Calculated properties

We ran PBEsol+D3(BJ) on α-AuO$_{2}$F$_{6}$ (-1% uniaxial strain along [100]) (remark: doubtful: the average over energy may be far from the value at the Fermi level itself, and can even change the other way) and found that its density of states within about 0.2 eV of the Fermi level is 0.925 states/eV per atom.
We ran r2SCAN meta-GGA on intermetallic TiTaCo$_{2}$ [P4/mmm] and found that its calculated band gap is 0.00 eV.
When Si$_{7}$C$_{6}$Ge [R3m] is calculated with rev-vdW-DF2, the volume is 12.2 Å³ per atom.
When the thallium indium phosphide TlIn$_{2}$P$_{3}$ [P3m1] is calculated with PBE+D3(BJ) (remark: doubtful), the shear modulus (Hill average) is 26.78 GPa, the Young's modulus (Hill average) is 69.92 GPa, the elastic constant C11 is 101.9 GPa, the elastic constant C12 is 44.12 GPa, the elastic constant C13 is 33.85 GPa and the elastic constant C33 is 111.5 GPa.
We ran rev-vdW-DF2 on SnGe3Se3Te [Pm] and found that its lattice constant a is 4.644 Å, its lattice constant b is 3.998 Å, its lattice constant c is 11.12 Å, its density is 5.638 g/cm³, its mean distance to the nearest neighbour is 2.661 Å and its β of the conventional cell is 90.53 °.
When cubic perovskite RbMgF$_{3}$ is calculated with DFT (PBEsol), the calculated band gap is 7.12 eV.
When FeF2 [P42/mnm] is calculated with PBEsol+U (remark: not the ground state), the net magnetic moment is 1.33 μB per atom. Experimentally, FeF2 (amorphous) has a saturation moment per atom of 1.3 μB (film, approximate; saturated at high field, below 21 K, magnetization).
We ran DFT (PBEsol) on fcc Rh and found that its elastic constant C44 is 214.2 GPa, its Poisson's ratio (Hill average) is 0.253, its longitudinal speed of sound in a polycrystal is 6.485 km/s, its transverse speed of sound in a polycrystal is 3.730 km/s and its elastic Debye temperature is 518.7 K. Measurements on it find a C44 of 184.1 GPa (single crystal, 300 K), a Poisson's ratio of 0.27, a longitudinal speed of sound of 6190 m/s (fcc, 293 K), a transverse speed of sound of 3465 m/s (polycrystal, 293 K) and a Debye temperature of 480 K (low-temperature value).
When BiNO$_{4}$ [I4$_{1}$/amd] is calculated with DFT (PBE), the hole mass (harmonic mean over directions) is 2.265 m_e.
When La$_{2}$NiSiO$_{6}$ [P-1] is calculated with HSEsol, the largest spin moment on one atom is 1.718 μB.
We ran revPBE on NiAg2 [I4/mmm] (remark: doubtful) and found that its density of states within about 0.2 eV of the Fermi level is 0.759 states/eV per atom.
We ran DFT-LDA on LaCo2As2 [I4/mmm] and found that its calculated band gap is 0.00 eV.